Computed values

With DD-PBE0, we obtain for Sr3Sc2Cu2O5S2 [I4/mmm] (on the lattice of Sr3Sc2Cu2O5Se2) a calculated smallest direct gap of 3.001 eV. In the lab, unstrained Sr3Sc2Cu2O5S2 (I4/mmm) shows a band gap of 3.11 eV (powder, diffuse reflectance).